DFT results

1. rhombohedral Cr3MnSi4 (R3), under biaxial strain of -1.6% in the (0001) plane: GGA-PBE (remark: doubtful) net spin moment 0.22 μB/atom
2. WMo2N3 (P-6m2), +2% biaxial strain in the (11-20) plane: DFT-LDA mean density of states in a window of roughly ±0.4 eV centred on E_F 0.505 states/eV per atom
3. tetragonal Pd3Ni3Mn2N2 (P4mm), -0.8% strain applied along the [001] axis: SevenNet-l3i5 (machine-learned potential) elastic strain energy 0.446 meV atom⁻¹, tension-positive uniaxial stress -1.601 GPa
4. monoclinic BaHgPb (C2/m): PBE+D3 calculated E_gap 0.00 eV
5. rhombohedral MgGeN2 (magnesium germanium nitride) (R-3m): GW (G₀W₀@PBE) calculated E_gap 3.39 eV [experiment: MgGeN2 (Pna21): band gap 4.28 eV (film, optical transmittance)]
6. monoclinic Cs2FeGaS4 (C2), under biaxial strain of +1.5% in the (001) plane: DFT-LDA maximum first-shell bond length around sulfur 2.268 Å, ε_⊥ (normal to the (001) plane) -0.577 %
7. rhombohedral KO3Br (R3m), +3% shear deformation between [0001] and [11-20]: GW (G₀W₀@PBE) (remark: doubtful: the step to a band edge, which was taken from another method's bands, may not hold here) calculated E_gap 6.09 eV
8. rhombohedral NiZnSe2 (R-3m), under biaxial strain of -0.8% in the (0001) plane: PET-OMat-S (machine-learned potential) (remark: without LO-TO splitting) highest phonon wavenumber at q = 0 (without LO–TO splitting) 206 cm-1
9. hexagonal KCo2Ga9 (P6/mmm): MACE-MPA-0 (machine-learned potential) G_VRH 29.58 GPa, Hill-averaged Young's modulus 75.89 GPa, elastic stiffness coefficient c11 104.0 GPa, elastic stiffness coefficient c12 53.39 GPa, elastic stiffness coefficient c13 34.24 GPa, elastic stiffness coefficient c33 81.78 GPa
10. hexagonal SrIn2SbP (P63mc), in the CaIn2SbP lattice: GGA-PBE G_VRH 25.71 GPa, Hill-averaged Young's modulus 66.19 GPa, elastic stiffness coefficient c11 87.13 GPa, elastic stiffness coefficient c12 31.93 GPa, elastic stiffness coefficient c13 35.28 GPa, elastic stiffness coefficient c33 87.06 GPa
11. InAl5N6 (R3): HSE06@PBE calculated E_gap 4.04 eV
12. cubic CaMgGe (F-43m): DFT-LDA electron effective mass m* 0.34 m_0